With DFT (r2SCAN), we obtain for Al5Ni (space group P4/mmm) an interband part of Im ε(ω) at a photon energy of 0.5 eV of 131, an interband part of Im ε(ω) at a photon energy of 0.75 eV of 134, an interband part of Im ε(ω) at a photon energy of 1 eV of 83, an interband part of Im ε(ω) at a photon energy of 1.25 eV of 64, an interband part of Im ε(ω) at a photon energy of 1.5 eV of 50 and an interband part of Im ε(ω) at a photon energy of 2 eV of 40. With r2SCAN+U+rVV10, we obtain for CrBiO4 (space group P2/c) a N(EF) of 0.058 per eV per atom. With DFT (r2SCAN), we obtain for C15 ScAl2 (space group Fd-3m) a formation energy from the elements of -0.53 eV per atom. In the lab, it shows a formation enthalpy of -141.6 kJ/mol, or -0.4892 eV/atom (reaction calorimetry). With DFT (r2SCAN), we obtain for DyHg2 (space group P6/mmm) a mean atomic volume of 23.6 Å^3/atom. Experiment gives DyHg2 (P6/mmm) a volume of 23.27 Å³/atom (diffraction). Calculations on TiCrBiO6 (space group P4_2nm) with r2SCAN+U yield a largest magnetic moment from the spin density integrated over an atomic sphere of 2.39 μ_B, a mean spin splitting ⟨ΔEs⟩ of the filled bands (topmost 1 eV) of 0.034 eV, an average spin splitting in the lowest 1 eV of unoccupied states of 0.043 eV and a total energy of the lowest non-AM ordering minus that of the lowest AM ordering of 0.0 meV per magnetic atom. Calculations on Pt4YSrSi4 (space group P4mm) with DFT (r2SCAN) yield a formation energy from the elements of -1.07 eV per atom. With r2SCAN + spin-orbit coupling, we obtain for CrNiN2 (space group I-42d) an orbital contribution to the Ni magnetic moment with spins oriented along the c axis of 0.060 μ_B, an orbital contribution to the Cr magnetic moment with spins oriented along the c axis of -0.014 μ_B, a Ni orbital magnetic moment (spin quantization axis along a) of 0.060 μ_B and a Cr orbital magnetic moment (spin quantization axis along a) of -0.011 μ_B. With DFT (r2SCAN), we obtain for Al2CuLa8 (space group C2/m) a N(EF) of 0.83 per eV per atom. Calculations on Cu3RhSc4 (space group Pmmm) with DFT (r2SCAN) yield a L* value of 70, an a* value of 6, a CIELAB b* of 11 and a metric chroma C*ab of 12. With DFT (r2SCAN), we obtain for perovskite CuSeO3 (space group Pnma) an electron effective mass me* along the b direction of 0.89 m_e, a me* along c of 3.0 m_e and an effective electron mass in the a direction of 3.9 m_e. Calculations on NpHBr5 (space group C2/c) with r2SCAN+rVV10 yield a formation energy from the elements of -1.19 eV per atom. Calculations on HgTlCsBr4 (space group P2_1/m) with r2SCAN+rVV10 shifted to the HSE06 gap yield a direct absorption edge (α = 1 μm⁻¹) of 3.53 eV, a calculated absorption threshold measured from the band-gap energy of 0.15 eV, a direct absorption edge (α = 10 μm⁻¹) of 3.79 eV, a direct-transition absorption coefficient α(589 nm) of 0.00 per μm and a photovoltaic efficiency limit of a 0.5 μm film from direct optical transitions of 1.1 %. With DFT (r2SCAN), we obtain for InPd2BaGe (space group P4/nmm) an average Bader volume of Ba of 25.2 Å^3, an average Bader volume of Pd of 22.8 Å^3, an average Bader volume of In of 22.8 Å^3 and an average Bader volume of Ge of 19.3 Å^3. With DFT (r2SCAN), we obtain for RuKCs2OF5 (space group I4mm) a cesium electric field gradient (Vzz) of -1.33 ×10²¹ V/m², an EFG asymmetry parameter η at the Cs site of 0.65, a magnitude of CQ(Cs) of 0.110 MHz, a highest-frequency Cs NQR line of 0.023 MHz, a potassium electric field gradient (Vzz) of -0.40 ×10²¹ V/m² and an EFG asymmetry parameter η at the K site of 0.01. Calculations on Zn8TiHf3 (space group P3m1) with DFT (r2SCAN) yield a N(EF) of 0.34 per eV per atom. With DFT (r2SCAN), we obtain for AlAu6Ti (space group C2/m) a n(Ti 3d) per atom summed over filled states of 2.9, a DOS-weighted average of E − EF over occupied Ti 3d states of -2.25 eV, a n(Au 5d) per atom summed over filled states of 9.7, a DOS-weighted average of E − EF over occupied Au 5d states of -5.11 eV, a n(Al 3p) per atom summed over filled states of 2.6 and a DOS-weighted average of E − EF over occupied Al 3p states of -4.40 eV.